Calculated properties

At the r2SCANh level, double perovskite TaInBa2O6 shows a theoretical minimum direct energy gap of 5.74 eV and a volumetric mass density of 7.78 g/cm3.
At the HSE06 hybrid DFT level, SnHfO4 (P2/c, monoclinic) shows a theoretical minimum direct energy gap of 5.32 eV, a volumetric mass density of 8.29 g/cm3 and an E_hull (compound itself excluded from the hull) of 28 meV atom⁻¹.
At the HSE06 hybrid DFT level, Sn3O4 (P21/c, monoclinic) shows a theoretical minimum direct energy gap of 2.82 eV, a theoretical band gap including spin-orbit coupling of 2.76 eV, a volumetric mass density of 5.91 g/cm3 and an E_hull (compound itself excluded from the hull) of 14 meV atom⁻¹. Experiment gives Sn3O4 (P21/c) a band gap of 2.61 eV (nanostructure, diffuse reflectance).
According to r2SCAN meta-GGA, KP8 (P1, triclinic) has a theoretical minimum direct energy gap of 1.83 eV.
At the HSE06 hybrid DFT level, Na2CaHfO4 (Cm) shows a theoretical minimum direct energy gap of 5.65 eV and a theoretical band gap including spin-orbit coupling of 5.61 eV.
According to HSE06 hybrid DFT, BeICl (P42/nmc, tetragonal) has a theoretical minimum direct energy gap of 4.23 eV.
According to HSE06 hybrid DFT, SmSI (R-3m) (remark: 4f levels left out) has a theoretical minimum direct energy gap of 3.61 eV.
At the r2SCAN+rVV10 level, Ga2O3 (R3m, rhombohedral) shows a theoretical minimum direct energy gap of 2.25 eV. Experimentally, Ga2O3 (β, C2/m) has a smallest direct gap of 4.9 eV (ARPES).
At the r2SCAN meta-GGA level, MgLiSCl (P4/mmm, tetragonal) shows a theoretical minimum direct energy gap of 4.24 eV.
At the HSE06 hybrid DFT level, HgCs2P4O12 (I-4, tetragonal) shows a theoretical minimum direct energy gap of 5.09 eV.
At the HSE06 hybrid DFT level, Cs3H(SH)2 (P4/mmm) shows a theoretical minimum direct energy gap of 4.37 eV.
According to HSE06 hybrid DFT, WLi4O5 (I4, tetragonal) has a theoretical minimum direct energy gap of 5.03 eV and a volumetric mass density of 5.43 g/cm3. When WLi4O5 (P-1) is measured, the band gap is 4.12 eV (powder, UV-Vis diffuse reflectance).